Calculated properties

Within r2SCAN, chalcopyrite ZnSiP2 in I-42d (+1.6% biaxial strain in the (001) plane) is found to have a calculated band gap Eg of 1.38 eV. Experiment gives unstrained ZnSiP2 (chalcopyrite, I-42d) a band gap of 2.1 eV.

Within HSE06, SrB2S4 in R-3, rhombohedral (under biaxial strain of +3% in the (0001) plane, other dimensions fixed) is found to have a calculated band gap Eg of 4.09 eV.

Within PBEsol, MnCoNbSi2 in I-4m2 (remark: not the ground state) is found to have a calculated band gap Eg of 0.00 eV.

Within r2SCAN, Sr8SnPbO12 in R-3, rhombohedral ([11-20] axis strained uniaxially by -2%) is found to have a median optical transition energy of 8.753 eV, an energy relative to the unstrained structure of 2.310 meV atom⁻¹ and an axial stress under uniaxial loading (tensile positive) of -2.192 GPa.

Within B3LYP, CaOF in C2/m, monoclinic (under biaxial strain of +2.4% in the (001) plane) is found to have a calculated band gap Eg of 6.03 eV.

Within r2SCAN, Sc4P3Bi in Pm-3m is found to have a calculated band gap Eg of 0.00 eV.

Within vdW-DF3-opt1, CaCu2O3 in Pmmn, orthorhombic is found to have a density of states within about 0.4 eV of the Fermi energy of 0.283 states/eV per atom.

Within PET-OMat-S (machine-learned potential), MnFe6Pd in Pmm2, orthorhombic is found to have a formation energy per atom of 0.07 eV/atom.

CmPt2 in Fd-3m (+1% uniaxial strain along [111]) was studied in rVV10, where its magnetic moment per atom equals 2.32 μB per atom.

Within HSEsol+SOC, La8Sb3As2S3 in C2/m, monoclinic ([001] axis strained uniaxially by +0.5%) is found to have a calculated band gap Eg of 0.00 eV.

Within PBEsol, Ti3MoSi4 in Pm, monoclinic (under biaxial strain of -1.5% in the (001) plane) is found to have a density of states within about 0.2 eV of the Fermi energy of 0.567 states/eV per atom, an energy relative to the unstrained structure of 6.511 meV atom⁻¹ and a mean in-plane normal stress in the tension-positive convention of -4.718 GPa.

Within HSE06, Hf4FeZn in P4/mmm, tetragonal is found to have a formation energy per atom of -0.01 eV/atom.

Within PBEsol, gupeiite (triiron silicide) (uniaxial ε_[111] = -4.5%, ε⊥ = 0) is found to have a density of states within about 0.2 eV of the Fermi energy of 0.999 states/eV per atom, an average vF of 1.661 10⁵ m/s, a spin polarization near the Fermi level of 39.45 %, a highest spin moment of any atom of 2.389 Bohr magnetons and an axial stress under uniaxial loading (tensile positive) of -25.10 GPa. When unstrained Fe3Si (DO3 ordered, Fm-3m) is measured, the ordered moment is 1.35 μB (for Fe, polarized neutron diffraction).

Sc2SbTe in Pmmn, orthorhombic (keeping the Sc2SbSe lattice) was studied in PBEsol, where its Debye temperature derived from elastic moduli equals 329.1 K.

Within PET-OMat-S (machine-learned potential), ZnHfO3 in R-3, rhombohedral (keeping the ZnTiO3 lattice) is found to have a C44 of 50.84 GPa, a Poisson's ratio (Voigt–Reuss–Hill average) of 0.397, a longitudinal sound speed in the polycrystalline material of 5.886 km s⁻¹, a vt (polycrystal) of 2.434 km s⁻¹ and a Debye temperature derived from elastic moduli of 372.1 K.

AuCu3-type LuPd3 was studied in rev-vdW-DF2, where its bulk elastic modulus equals 152 GPa.